First-principles data

We ran HSE06+BSE on SrTa2O6 in P4/mmm, no. 123 (under biaxial strain of +2% in the (001) plane, other dimensions fixed) and found that its optical transition energy (median) is 6.214 eV.
We ran HSE06 hybrid DFT on BaSrPbF6 in Imm2 (+2% uniaxial strain along [100]) and found that its volume per atom is 18.1 Å³ per atom.
We ran DFT (PBEsol) on Ga4Sb3N in Pm-3m, no. 221 and found that its calculated band gap Eg is 0.00 eV.
When In3AsS3 in P2_1/m, no. 11 is calculated with r2SCAN meta-GGA, the N(E) within ~0.4 eV of EF is 0.120 states/eV per atom, the GH is 28.19 GPa, the modulus of elasticity (Hill average) is 72.29 GPa, the Voigt-Reuss-Hill Poisson ratio ν_VRH is 0.282, the longitudinal sound speed in the polycrystalline material is 4.200 km/s and the polycrystalline shear wave velocity is 2.314 km/s.
We ran HSE06 hybrid DFT on RuAgCu2 in P2/m, no. 10 (using the NiAgCu2 cell parameters) and found that its N(E) within ~0.2 eV of EF is 0.249 states/eV per atom and its Fermi velocity averaged over the Fermi surface is 8.876 10⁵ m/s.
When Sn2PtS3Se3 in P3m1, no. 156 (under biaxial strain of -1.6% in the (0001) plane) is calculated with r2SCAN+D3(BJ), the E_strain is 6.356 meV atom⁻¹ and the average in-plane stress (σxx + σyy)/2 (tensile > 0) is -2.781 GPa.
We ran r2SCAN meta-GGA on Ir7Pd2 in P-62m, no. 189 (using the Ni7Pd2 cell parameters) and found that its N(E) within ~0.2 eV of EF is 0.944 states/eV per atom, its GH is 219.4 GPa, its modulus of elasticity (Hill average) is 603.3 GPa, its elastic constant C11 is 1179 GPa, its elastic constant C12 is 730.6 GPa and its elastic constant C13 is 519.6 GPa.
We ran r2SCAN+rVV10 on NbMoSeTe3 in P-6m2, no. 187 (-2.25% uniaxial deformation along [1-100]) and found that its N(E) within ~0.4 eV of EF is 0.549 states/eV per atom, its E_strain is 4.492 meV atom⁻¹ and its uniaxial tensile stress (negative in compression) is -2.401 GPa.
We ran DFT (PBEsol) on HfZr7 in Immm and found that its E_form is 0.01 eV per atom.
We ran PET-OMat-S (machine-learned potential) on CaAuAl4Ge2 in R-3m, no. 166 and found that its volume per atom is 20.7 Å³ per atom.
When BaMgCu2P2 in P-3m1 (-1.5% biaxial strain in the (10-10) plane) is calculated with SevenNet-0 (machine-learned potential), the volume per atom is 18.8 Å³ per atom.
We ran DFT (PBEsol) on CsRbLi2Te2 in P4mm, no. 99 and found that its harmonic average of the effective mass of holes over crystal directions is 0.701 m_e, its GH is 10.12 GPa, its modulus of elasticity (Hill average) is 25.58 GPa, its elastic constant C11 is 35.95 GPa and its elastic constant C12 is 8.58 GPa.
When Sc3InGa2Al4Sb10 in C2, no. 5 is calculated with HSE06 hybrid DFT, the calculated minimum vertical band gap is 1.148 eV.
When CrPt5 in P4/mmm, no. 123 is calculated with DFT (PBEsol), the elastic constant C33 is 402.0 GPa, the elastic constant C44 is 90.80 GPa, the highest spin moment of any atom is 0.410 μB, the Voigt-Reuss-Hill Poisson ratio ν_VRH is 0.344, the longitudinal sound speed in the polycrystalline material is 4.611 km/s and the polycrystalline shear wave velocity is 2.246 km/s.
When LiB3S5 in P1, no. 1 is calculated with HSE06 hybrid DFT, the calculated minimum vertical band gap is 3.592 eV and the harmonic average of the effective mass of holes over crystal directions is 1.482 m_e.
We ran GFN1-xTB (tight binding) on SiGe3 in P3m1, no. 156 (under biaxial strain of +3% in the (0001) plane) and found that its E_strain is 18.59 meV atom⁻¹ and its average in-plane stress (σxx + σyy)/2 (tensile > 0) is 3.922 GPa.
When SrPbGe2O6 in Fm-3m, no. 225 (-1.5% uniaxial deformation along [111]) is calculated with rVV10, the E_strain is 2.717 meV atom⁻¹ and the uniaxial tensile stress (negative in compression) is -4.737 GPa.
We ran WC on MgCd5SeTe5 in P3m1, no. 156 (using the MgZn5SeTe5 cell parameters) and found that its calculated minimum vertical band gap is 0.958 eV.
When In5Ga2AlN8 in P3m1, no. 156 is calculated with r2SCAN meta-GGA, the a-axis lattice constant is 3.398 Å, the unit-cell edge length c is 22.25 Å, the D_calc is 6.364 g/cm3 and the mean distance to the closest neighbouring atom is 2.024 Å.
We ran vdW-DF2 on MoMnFeZn in F-43m (-4.5% biaxial strain in the (001) plane) and found that its N(E) within ~0.2 eV of EF is 1.082 states/eV per atom, its Fermi velocity averaged over the Fermi surface is 2.196 10⁵ m/s, its spin polarization around the Fermi energy is -49.86 %, its highest spin moment of any atom is 1.137 μB, its magnetocrystalline anisotropy energy (positive for an easy axis) is 0.129 meV atom⁻¹ and its magnetocrystalline anisotropy constant K (K > 0 for an easy axis) is 1.680 MJ/m³.
When Hf2CrMn in Fm-3m, no. 225 is calculated with DFT (PBEsol) (remark: without LO-TO splitting), the highest Γ-point phonon frequency is 194 cm^-1.
When CTe2 in Pa-3, no. 205 is calculated with r2SCAN+rVV10, the elastic constant C44 is 3.72 GPa and the Voigt-Reuss-Hill Poisson ratio ν_VRH is 0.326.
We ran DFT-LDA on NbSeSH in R3m, no. 160 (-1.5% uniaxial deformation along [11-20]) and found that its harmonic average of the effective mass of holes over crystal directions is 0.793 m_e.
We ran DFT (PBEsol) on CrNi2Sn in Pm-3m, no. 221 (remark: not the ground state) and found that its D_calc is 8.937 g/cm3, its mean distance to the closest neighbouring atom is 2.474 Å, its a-axis lattice constant is 5.982 Å and its average Sn-site bond length (8 nearest neighbors) is 2.718 Å.
We ran optB88-vdW on Sn3TeS3Se2 in P3m1, no. 156 and found that its calculated band gap Eg is 0.00 eV.
When C2N2S2Se in Pnma, no. 62 (at 1.5 GPa) is calculated with DFT-LDA, the harmonic average of the effective mass of holes over crystal directions is 1.918 m_e.
When FeCoSe in P-3m1, no. 164 is calculated with HSE06+D3(BJ), the N(E) within ~0.2 eV of EF is 0.105 states/eV per atom, the spin polarization around the Fermi energy is -98.23 % and the highest spin moment of any atom is 3.039 μB.
We ran MACE-MPA-0+D3(BJ) (machine-learned potential) on LaYO3 in P-6m2, no. 187 (under biaxial strain of +1.6% in the (0001) plane) and found that its volume per atom is 21.2 Å³ per atom.
We ran DFT-LDA on Mg2Hg3Te5 in I-4m2, no. 119 and found that its volume per atom is 33.2 Å³ per atom.
When ScTi3Bi2P2 in P3m1, no. 156 is calculated with PET-MAD-S 1.6 (machine-learned potential) (remark: without LO-TO splitting), the highest Γ-point phonon frequency is 391 cm^-1.
When Zn3SnHg2S6 in P1, no. 1 (-2.4% uniaxial deformation along [100]) is calculated with HSE06 hybrid DFT, the a-axis lattice constant is 6.565 Å, the b is 7.052 Å, the unit-cell edge length c is 7.059 Å, the D_calc is 5.317 g/cm3, the mean distance to the closest neighbouring atom is 2.409 Å and the shortest center-to-vertex distance in the Sn coordination polyhedron is 2.731 Å.
In experiments on CaCO3 (R-3c), the volume is 12.26 Å³/atom (diffraction). When post-aragonite CaCO3 is calculated with rSCAN, the volume per atom is 10.4 Å³ per atom.